Calculated properties

1. orthorhombic HfSiO$_4$ [Cmmm, No. 65]: CHGNet 0.3.0 (machine-learned potential) lowest zone-center optical phonon frequency (negative if imaginary) 157.9 cm^-1
2. B1 RbF: DFT-PBE ΔE$_f$ -2.65 eV atom⁻¹; vs measured: formation enthalpy -557.7 kJ/mol (298 K)
3. rhombohedral AlBAs$_2$ [R3m, No. 160], uniaxial strain ε = +2.4% along [1-100]: DFT-PBE (remark: doubtful: the gap is so narrow that the bands may be inverted) m$_e$* 0.10 m0
4. tetragonal ZnIn$_2$S$_4$ [I-4, No. 82]: SevenNet-l3i5 (machine-learned potential) ΔE$_f$ -0.64 eV atom⁻¹
5. orthorhombic Pd$_4$S$_5$F$_3$ [Imm2, No. 44], under an applied pressure of 3 GPa: DFT-PBE volumetric mass density 5.394 g/cm3, mean nearest-neighbor separation 2.224 Å, shortest S nearest-neighbour distance 2.270 Å, longest center-to-vertex distance in the S coordination polyhedron 2.961 Å, volume change -17.49 %
6. monoclinic ordered Si$_{0.25}$Ge$_{1.75}$Mo [Pm, No. 6], +1% equibiaxial strain in (001): DFT-PBEsol calculated band gap E$_g$ 0.00 eV
7. cubic HfPtSi [F-43m, No. 216]: rev-vdW-DF2 (remark: without LO-TO splitting) highest optical phonon frequency at Γ 258 cm^-1
8. cinnabar-type HgSe: HSE06@PBE calculated band gap E$_g$ 1.14 eV; vs measured: HgSe (F-43m): band gap 0.0 eV (zero-gap material)
9. rhombohedral PdAu [R-3m, No. 166], uniaxial strain ε = -1.2% along [1-100]: rev-vdW-DF2 (remark: doubtful: the average over energy may be far from the value at the Fermi level itself, and can even change the other way) density of states within about 0.2 eV of the Fermi energy 0.668 states/eV per atom
10. trigonal WMoSe$_3$Te [P3m1, No. 156], uniaxial strain ε = -4.5% along [1-100]: SevenNet-l3i5+D3(BJ) (machine-learned potential) ΔE vs. the undeformed cell 12.58 meV per atom, stress along the uniaxial loading direction (positive for tension) -4.168 GPa
11. CuInP$_2$Se$_6$, 2D sheet, uniaxially strained by -1% along a shortest lattice vector: DFT-PBEsol calculated band gap E$_g$ 0.57 eV
12. LaCuSTe [P21/c], +1.5% biaxial strain in the (010) plane, other dimensions held: DFT-r2SCAN calculated direct band gap 0.712 eV
13. monoclinic Na$_2$TaNbO$_6$ [Pm, No. 6]: SevenNet-l3i5 (machine-learned potential) VRH shear modulus G 34.16 GPa, E$_{Hill}$ 95.27 GPa, Hill-averaged Poisson ratio 0.395, longitudinal sound speed in the polycrystalline material 6.043 km/s, shear sound speed (polycrystalline) 2.522 km/s, elastic-constant Debye temperature T$_D$ 362.5 K
14. PdCuAl4 [P4/mmm]: DFT (LDA) (remark: doubtful: it includes the strain energy of another functional's geometry) ΔE$_f$ -0.22 eV atom⁻¹
15. orthorhombic NiMn [Amm2, No. 38], under an applied pressure of 10 GPa: DFT-PBEsol calculated band gap E$_g$ 0.00 eV; vs measured: NiMn (L1_0, P4/mmm) at ambient pressure: band gap 0 eV (a metal, no gap)
16. SiO2 [P6222]: DFT-PBE ΔE$_f$ -2.70 eV atom⁻¹; vs measured: SiO2 (alpha quartz, P3121): formation enthalpy -910.94 kJ/mol
17. B2NP [Pmm2], at 1.5 GPa: HSE06@PBE calculated band gap E$_g$ 1.87 eV
18. Ga4N3P [P-6m2]: PET-MAD-S 1.6 (machine-learned potential) (remark: doubtful: it includes the strain energy of another functional's geometry) ΔE$_f$ 0.18 eV atom⁻¹
19. orthorhombic YScInN$_3$ [Cmmm, No. 65]: RPBE m$_e$* 0.11 m0
20. trigonal TiCo$_6$Ge$_3$Si$_3$ [P3m1, No. 156]: AM05 (remark: doubtful: it includes the strain energy of another functional's geometry) ΔE$_f$ -0.53 eV atom⁻¹
21. rhombohedral HfTi$_4$Cr$_2$N$_7$ [R3m, No. 160]: MACE-MPA-0 (machine-learned potential) C44 137.6 GPa
22. monoclinic MnZnS$_2$ [Cm, No. 8], +1% biaxial strain in (001), no Poisson relaxation: r²SCAN+rVV10 maximum local spin moment 4.116 μB
23. TaAl5 [P6322]: DFT-PBEsol calculated band gap E$_g$ 0.00 eV
24. β-InSe [P63/mmc]: revPBE+D3(BJ) VRH shear modulus G 15.74 GPa, E$_{Hill}$ 40.30 GPa, C11 64.88 GPa, C12 22.58 GPa, C13 16.33 GPa
25. monoclinic Sr$_2$LaTaAs$_4$ [C2/m, No. 12]: DFT-PBEsol density of states within about 0.2 eV of the Fermi energy 0.212 states/eV per atom
26. orthorhombic SnSi$_2$O$_6$ [C222, No. 21], under an applied pressure of 10 GPa: DFT-PBE (remark: doubtful) harmonic average of the effective mass of holes over crystal directions 2.836 m0
27. monoclinic MgSiO$_3$ [C2/m, No. 12], +3% equibiaxial strain in (100): RPBE calculated band gap E$_g$ 4.38 eV; vs measured: unstrained MgSiO3 (enstatite, Pbca): band gap 8.8 eV (300 K, normal-incidence specular reflectance)
28. monoclinic B$_4$As$_3$Sb [Cm, No. 8]: HSE06@PBE calculated direct band gap 1.922 eV
29. hexagonal FeBN$_2$ [P-6m2, No. 187]: rVV10 (remark: doubtful) c 6.494 Å
30. cubic HgTe [F-43m, No. 216]: DFT (LDA) VRH shear modulus G 15.73 GPa, E$_{Hill}$ 42.99 GPa, C44 23.56 GPa, shear sound speed (polycrystalline) 1.395 km/s, elastic-constant Debye temperature T$_D$ 144.9 K; vs measured: shear modulus 14.7 GPa, Young's modulus 39.4 GPa (290 K, Hill average from single-crystal stiffnesses), C44 22.2 GPa, Debye temperature 147.5 K (calorimetric, limit T to 0 K)
31. monoclinic Al$_3$BN$_4$ [Cm, No. 8]: DFT-PBEsol m$_e$* 0.46 m0
32. SrPbTi2O6 [Pmn21]: DFT-r2SCAN volume 12.3 A^3/atom